First-principles data

When unstrained Co2MnGa (L21 full Heusler (Cu2MnAl type), Fm-3m) is measured, the saturation moment per atom is 1.012 μB (magnetometry). Calculations on Heusler Co2MnGa in Fm-3m (+4.5% uniaxial strain along [111]) with HISS yield a net magnetization of 1.96 μB per atom.
Calculations on RuAgBi2O6 in R3 with PBEsol+SOC yield a net magnetization of 0.05 μB per atom.